Calculated properties

DFT (r2SCAN) gives LuGeO3Cl [C2/m] a r2SCAN-BTE phonon thermal conductivity at 300 K, maximised over all directions of 6.28 W m-1 K-1 and a κL(isotopically pure)/κL(natural) − 1 (r2SCAN, 300 K) of 0.77 %.

DFT (r2SCAN) predicts that V4SiC2 [Cmcm] has a hyperbolic bandwidth of 0.00 eV, a CIELAB chroma C*ab of 7, a lightness L* of 78, a colour coordinate a* of 1, a b* value of 7 and a minimum plasma energy over polarizations of 2.52 eV.

AMSET without the carriers' screening of phonons (r2SCAN's bands fitted to HSE06's, with spin-orbit coupling) predicts that ZnAlSbTe [R3m] has a S (AMSET, ne = 10¹⁹ cm⁻³, T = 600 K) of -425 μV/K and a polar optical phonon scattering rate of electrons in the pure crystal at 600 K of 45.5 per ps.

Meep, on r2SCAN+rVV10 gives Sc4Te4Se [C2/m] a wire-grid extinction ratio (ER) at λ = 365 nm of 19.8 dB and a WGP transmission T (λ = 365 nm) of 69 %.

DFT (r2SCAN) predicts that the (20-5) Fe3Pd8 surface [C2/m] has a specific surface energy of 1.8 J m-2.

hybrid DFT (HSE06) predicts that IrPSe4 [P2/m] has a computed VBM–CBM gap of 0.8 eV.

DD-r2SCANH with spin-orbit coupling predicts that SrSnGeO5 [C2/c] has a DD-r2SCANH minimum direct gap minus fundamental gap of 0.08 eV.

Boltzmann equation in r2SCAN, with Mg's mass set to 74 predicts that Mg2Ge3O8 [C2/m] (temperature: 300, mass of: Mg, mass: 74.0) has a share of κ_lat due to interband phonon tunnelling at 300 K (r2SCAN, Boltzmann equation, mass substitution on one element) of 2.69 %, a four-phonon scattering fraction for heat-carrying modes at 300 K from the Boltzmann transport equation with r2SCAN and an altered atomic mass for one element of 3.2 %, a κ-weighted median phonon MFP at 300 K with mass substitution on one element (Boltzmann transport, r2SCAN meta-GGA) of 88.7 nm, a lattice thermal conductivity along the a axis at 300 K from the Boltzmann transport equation in r2SCAN with the atomic mass of one element changed of 12.64 W m-1 K-1, a κl,b (300 K, BTE, r2SCAN, mass substitution on one element) of 14.31 W m-1 K-1 and a κph ∥ c (300 K, phonon BTE, DFT-r2SCAN, modified mass for one element) of 18.63 W m-1 K-1.

DFT (r2SCAN) predicts that BaPd3Sn2 [P6mm] has a net magnetization of 0.0 μB per atom.

DFT (r2SCAN) predicts that the (0001) LiCuGe surface [P-6m2] has a specific surface energy of 0.6 J m-2.

DFT (r2SCAN) gives Ca3Zn4Ge4 [Immm] a shear modulus of 44 GPa and an E-modulus of 108 GPa.

hybrid DFT (HSE06) gives BaSe3 [Aea2] a computed smallest valence-to-conduction band separation at the same k-point of 1.33 eV. When BaSe3 (P-421m) is measured, the smallest direct gap is 1.7 eV (powder, optical absorption edge).